First-principles data

vacancy-ordered double perovskite cesium hexabromopalladate [Fm-3m, #225]
functional: r2SCAN
electronic permittivity by r2SCAN: 4.09

NaScSi2O6 pyroxene
functional: r2SCAN
electronic permittivity by r2SCAN: 2.95

LuOCl (lutetium oxychloride) [C2/m, #12]
functional: r2SCAN
electronic permittivity by r2SCAN: 3.23

Cd2 Lu7 Na7 O16 [P222, #16]
functional: r2SCAN
electronic permittivity by r2SCAN: 3.74

B2 F7 Na1 [C2, #5]
functional: r2SCAN
electronic permittivity by r2SCAN: 1.63

Bi1 Cs4 H1 [Cmc21, #36]
functional: r2SCAN
electronic permittivity by r2SCAN: 6.09

Cs2ThBr6 [Fm-3m]
functional: r2SCAN
electronic permittivity by r2SCAN: 3.09

Cl1 Cs1 O6 Sb4 [P6/mmm, #191]
functional: r2SCAN
electronic permittivity by r2SCAN: 3.56

MgP2O6 (magnesium metaphosphate) [C2/c, #15]
functional: r2SCAN
electronic permittivity by r2SCAN: 2.49

Ba1 I6 Ra2 [P-3m1, #164]
functional: r2SCAN
electronic permittivity by r2SCAN: 3.51

Ag1 Ga1 Ge1 Se4 [I-4, #82]
functional: r2SCAN
electronic permittivity by r2SCAN: 7.26

NaAlF4 (sodium tetrafluoroaluminate) [Cmcm, #63]
functional: r2SCAN
electronic permittivity by r2SCAN: 1.83

Li2BeF4 (lithium tetrafluoroberyllate) [Fd-3m, #227]
functional: r2SCAN
electronic permittivity by r2SCAN: 2.01

HfNCl (hafnium nitride chloride) [R-3m, #166]
functional: r2SCAN
electronic permittivity by r2SCAN: 4.85

Al1 N1 O5 P2 [F222, #22]
functional: r2SCAN
electronic permittivity by r2SCAN: 1.90

Ca3 Li4 N6 Si2 [P-1, #2]
functional: r2SCAN
electronic permittivity by r2SCAN: 4.64

F5 Fr2 Nb1 O1 [I4mm, #107]
functional: r2SCAN
electronic permittivity by r2SCAN: 2.30

Br5 Tl3 Zn1 [I4/mcm, #140]
functional: r2SCAN
electronic permittivity by r2SCAN: 4.70

Bi1 Cl2 F6 K1 [P63/mmc, #194]
functional: r2SCAN
electronic permittivity by r2SCAN: 2.15

cubic cesium tin trichloride [Pm-3m, #221]
functional: r2SCAN
electronic permittivity by r2SCAN: 5.20

tetragonal lead monoxide
functional: r2SCAN
electronic permittivity by r2SCAN: 6.19

wurtzite zinc sulphide
functional: r2SCAN
electronic permittivity by r2SCAN: 5.38
lab value: ZnS (phase not stated): electronic permittivity 5.2 (optical dielectric constant)

ordered CsHg0.5Zn0.5F3 [Fm-3m, #225]
functional: r2SCAN
electronic permittivity by r2SCAN: 2.83

Br1 Ir1 Te1 [P3m1, #156]
functional: r2SCAN
electronic permittivity by r2SCAN: 9.13

ferroelectric CDA
functional: r2SCAN
electronic permittivity by r2SCAN: 2.41

H1 Lu1 Mo1 O5 [C2/c, #15]
functional: r2SCAN
electronic permittivity by r2SCAN: 2.88

Cd1 Cl2 O1 Pb1 [C2/m, #12]
functional: r2SCAN
electronic permittivity by r2SCAN: 4.15

As2 Ca1 Zn2 [P-3m1, #164]
functional: r2SCAN
electronic permittivity by r2SCAN: 10.80

ZnTe [F-43m]
functional: r2SCAN
electronic permittivity by r2SCAN: 7.83
lab value: electronic permittivity 7.28

Ba1 Ga1 H1 Si1 [P3m1, #156]
functional: r2SCAN
electronic permittivity by r2SCAN: 13.62

LiScBr4 [Pmc21]
functional: r2SCAN
electronic permittivity by r2SCAN: 3.78

Ba2 O6 Sb1 Tl1 [Fm-3m, #225]
functional: r2SCAN
electronic permittivity by r2SCAN: 5.35